Computed values

strontium telluride (space group P63/mmc)
functional: SevenNet-l3i5 (machine-learned potential)
elastic constant C44: 17.26 GPa
Poisson's ratio (Hill average): 0.286
longitudinal speed of sound in a polycrystal: 3.299 km/s
transverse speed of sound in a polycrystal: 1.804 km/s
elastic Debye temperature: 176.9 K

ordered GaSe0.75S0.25 (space group C2/m), atomically thin sheet, 1-layer
functional: r²SCAN-L
remark: doubtful
hole mass (harmonic mean over directions): 3.273 m_e

ordered Si0.5Ge0.5O2 (space group Cmmm), neutral O vacancy defect (Vac_{O}) (next to 1 Ge and 2 Si), 24-atom supercell
functional: WC
calculated widest gap near the Fermi level: 3.170 eV
calculated gap between filled and empty levels: 3.170 eV

Sc4IrZn3 (space group P4/mmm), neutral Ir vacancy, 32-atom cell, from the pure elements
functional: DFT-HSE06
remark: doubtful: it includes the strain energy of another functional's geometry
formation energy: 3.17 eV

Y6Pb3GeSi4 (space group P1)
functional: DFT-r2SCAN
formation energy: -0.66 eV/atom

LaZnGa3 (space group I4mm), neutral La-on-Zn antisite defect (La_{Zn}), 25-atom simulation cell, with respect to the elemental phases
functional: r²SCAN+SOC
formation energy: 2.67 eV

Pt4Pd5Ge4 (space group P-1), neutral Ge vacancy, 26-atom cell
functional: DFT-PBEsol
density of states within about 0.4 eV of the Fermi level: 0.443 states/eV per atom

Rb2CdO2 (space group Pbcn), (001) surface plane, 9.4 Å thick film
functional: SG4
electron affinity: 1.73 eV

TaNbNi2Si2 (space group Pmn21)
functional: SevenNet-l3i5 (machine-learned potential)
formation energy: -0.73 eV/atom

Ba3MnSb2O6 (space group P-3), Cs substituting for Ba (9-fold site), 1 in 9
functional: DFT-r2SCAN
density of states within about 0.4 eV of the Fermi level: 0.189 states/eV per atom
spin polarisation near the Fermi level: 14.36 %
net spin moment of the cell: 12.63 μB
largest spin moment on one atom: 4.280 μB

stannite-type copper cadmium tin selenide, N-for-Se substitution (N_{Se}), sublattice concentration 1/16
functional: rev-vdW-DF2
remark: doubtful: it includes the strain energy of another functional's geometry
substitution energy: 2.04 eV

MgSiPAs, (010)-oriented film, film thickness ca. 8 Å, Miller indices {110} in the underlying tetragonal lattice, Bi substitution at the outermost As positions
functional: DFT-PBEsol
ionization potential: 4.84 eV

Pb3Sn3S4Se2 (space group P3m1), neutral Pb vacancy (site 1 of 3), 36-atom cell, from the pure elements
functional: DFT-PBEsol
formation energy: 1.25 eV

La2RuFeSi4 (space group Amm2), (010) surface plane, 10.5 Å thick film
functional: DFT-HSE06
magnetic moment: 0.24 μB/atom

LaPdHg (space group P-62m)
functional: SCAN+rVV10
density of states within about 0.2 eV of the Fermi level: 0.677 states/eV per atom

ordered MgSe0.5Te0.5 (space group P4/mmm), (110) surface plane, 14.3 Å thick film
functional: DFT-PBEsol
electron affinity: 4.11 eV

Sc2GeSe4 (space group R3m), neutral Se vacancy defect (Vac_{Se}) (site 1 of 4), 28-atom supercell
functional: DFT-HSE06
calculated widest gap near the Fermi level: 0.936 eV
calculated gap between filled and empty levels: 0.000 eV

HfTaAu (space group P4/nmm)
functional: r²SCAN+SOC
remark: doubtful: it includes the strain energy of another functional's geometry
formation energy: -0.37 eV/atom

TaMn4Rh (space group F-43m), Ni-for-Rh substitution (Ni_{Rh}), sublattice concentration 1/4
functional: rMS-RPBEl
remark: doubtful: it includes the strain energy of another functional's geometry
substitution energy: 0.80 eV

BaCu2Al (space group Pmmn), (010) surface plane, 10.4 Å thick film
functional: DFT-HSE06
remark: doubtful: it includes the strain energy of another functional's geometry
surface energy: 0.80 J/m2

potassium lanthanum sulfide (space group R-3m)
functional: PBEsol+U
calculated band gap: 2.54 eV
experiment: KLaS2 (R-3m): band gap = 3.82 eV (doped, band edge in photoluminescence excitation)

FrNa2Bi (space group Pmmn), (010) surface plane, 7.6 Å thick film
functional: DFT-r2SCAN
surface energy: 0.25 J/m2

Sn3Ge3Si (space group Cm)
functional: optB88-vdW
formation energy: 0.08 eV/atom

SbSeCl (space group P3m1)
functional: PET-MAD-S 1.6+D3(BJ) (machine-learned potential)
volume: 27.6 Å³/atom